formula	space group	system	functional	remark	result	expt.
alpha-cristobalite silicon dioxide	-	-	HSEsol	-	calculated smallest direct gap 7.385 eV	SiO2 (P42/mnm): optical gap = 8.75 eV (single crystal, 290 K, optical absorption threshold)
SnBiSbTe4	R3m	-	rVV10	without LO-TO splitting	highest zone-center phonon frequency 148 cm-1	-
Mn3SnN	Pm-3m	-	PET-OMat-S (machine-learned potential)	-	formation energy -0.22 eV/atom	-
Rb2PtS2	Immm	-	PET-OMAD-S (machine-learned potential)	-	volume 25.6 Å³/atom	volume = 26.33 Å³/atom (diffraction)
Fe13Sn3	Pm-3m	2.5 GPa	PBEsol	-	density of states within about 0.4 eV of the Fermi level 0.894 states/eV per atom; spin polarisation near the Fermi level -23.28 %; largest spin moment on one atom 2.600 μB	-
V2TaMoO8	Cmmm	-	SevenNet-0 (machine-learned potential)	-	shear modulus (Hill average) 51.66 GPa; Young's modulus (Hill average) 141.7 GPa; Poisson's ratio (Hill average) 0.371; longitudinal speed of sound in a polycrystal 6.390 km/s; transverse speed of sound in a polycrystal 2.889 km/s; elastic Debye temperature 431.8 K	-
CuIn4AuSn4	C2	ε_biax = +0.75% in the (001) plane	PBEsol	-	volume 23.8 Å³/atom	-
AgSe	F-43m	-	r2SCAN	-	bulk modulus 57 GPa	-
CdI2-type tin(IV) selenide	-	ε_biax = +2% in the (0001) plane	PET-OMat-S+D3(BJ) (machine-learned potential)	-	volume 25.4 Å³/atom	unstrained SnSe2 (P-3m1): volume = 25.74 Å³/atom (diffraction)
rock-salt SnAs	Fm-3m	-	r²SCAN+D3(BJ)	-	density of states within about 0.2 eV of the Fermi level 0.297 states/eV per atom; mean Fermi velocity 15.49 10⁵ m/s; shear modulus (Hill average) 41.16 GPa; Young's modulus (Hill average) 105.1 GPa; elastic constant C11 172.3 GPa; elastic constant C12 31.67 GPa	-
Al2SbBi	P4mm	-	PBE+D3(BJ)	doubtful	mean Fermi velocity 4.541 10⁵ m/s	-
ordered Ge0.5Si0.5O2	P2	ε = -1.5% along [001], all other strain components zero	PBEsol	-	calculated band gap 4.24 eV	-
manganese(II) titanate-II	-	ε_biax = +1.5% in the (0001) plane	rigid-ion Morse (force field)	-	energy relative to the unstrained cell 5.379 meV/atom; mean in-plane stress, positive in tension 5.255 GPa	-
ZnSiO3	Cm	-	PBEsol	-	shortest distance from Zn to its first shell of neighbours 1.825 Å; longest distance from Zn to its first shell of neighbours 2.146 Å	-
ordered Mg0.25Cd0.125Zn0.625O	Cm	ε_biax = -0.5% in the (001) plane	r2SCAN	-	longest distance from O to its first shell of neighbours 2.205 Å; strain normal to the (001) plane 0.579 %	-
Fe	I4/mmm	-3.6% biaxial strain in the (110) plane, other dimensions held	r2SCAN	-	net magnetic moment 0.00 μB/atom	Fe (bct, I4/mmm): saturation moment per atom = 2.2 μB (40 K, 0.8 nm film on MgO(001), Au capped, polarised neutron reflection)
AuVC2O6	R-3	-	MACE-MPA-0 (machine-learned potential)	doubtful: it relaxed to a cell whose proportions differ from the given one's by over 8%	lowest optical phonon at the zone centre (negative if imaginary) 36.70 cm⁻¹	-
NbTi3Ge4	Pmmm	-	SCAN	-	density of states within about 0.2 eV of the Fermi level 0.498 states/eV per atom	-
CoGa2	P4/mmm	-	PET-OMat-S (machine-learned potential)	-	formation energy -0.22 eV/atom	-
GeZr2TiO8	I-4	-	SevenNet-0 (machine-learned potential)	-	formation energy -2.88 eV/atom	-
IrNiGeSi	Pmc2_1	+3.6% strain applied along the [001] axis	LDA	-	volume 13.5 Å³/atom	-
PtNiGeSi	Pmn21	+1.6% uniaxial strain along [001]	PBEsol	-	lattice constant a 3.474 Å; lattice constant b 5.490 Å; lattice constant c 5.942 Å; density 10.39 g/cm³; mean distance to the nearest neighbour 2.404 Å; shortest distance from Ge to its first shell of neighbours 2.428 Å	-
ordered Mg0.5Cd0.5CuO2	Pm	sheared by +2.4% between the [010] and [100] axes	PBEsol	doubtful: the cell may not be fully relaxed	energy relative to the unstrained cell 0.434 meV/atom	-
AuInS2	P3m1	-	MACE-MPA-0 (machine-learned potential)	-	shear modulus (Hill average) 4.18 GPa; Young's modulus (Hill average) 12.02 GPa; elastic constant C11 57.37 GPa; elastic constant C12 53.55 GPa; elastic constant C13 14.64 GPa; elastic constant C33 35.05 GPa	-
Bi2Te2Se	-	two-dimensional (2D) nanosheet, ε_biax = +0.75% in plane	HSE06@PBE	-	calculated smallest direct gap 1.619 eV	-
ordered Sn0.5Si0.5C	P3m1	ε_biax = -0.75% in the (0001) plane	PBEsol	-	energy relative to the unstrained cell 1.866 meV/atom; mean in-plane stress, positive in tension -3.110 GPa	-
La2GaAlO6	R-3	-	PBEsol	-	calculated band gap 4.27 eV	-
wurtzite Si0.5Ge0.5	-	-	PBE	-	bulk modulus 75 GPa	-
ordered W0.5Mo0.5O3	P4/mmm	7.5 GPa	r2SCAN	-	change in volume -2.862 %	-
tin(IV) sulfide	P6_3/mmc	-	PBE+D3	doubtful	density of states within about 0.2 eV of the Fermi level 0.089 states/eV per atom	-
SnSb2S2Te2	R3m	ε_biax = -2.4% in the (0001) plane	rev-vdW-DF2	-	energy relative to the unstrained cell 8.137 meV/atom; mean in-plane stress, positive in tension -1.954 GPa	-
SnSi2O6	C222	in the GeSi2O6 lattice	rev-vdW-DF2	-	calculated band gap 3.29 eV	-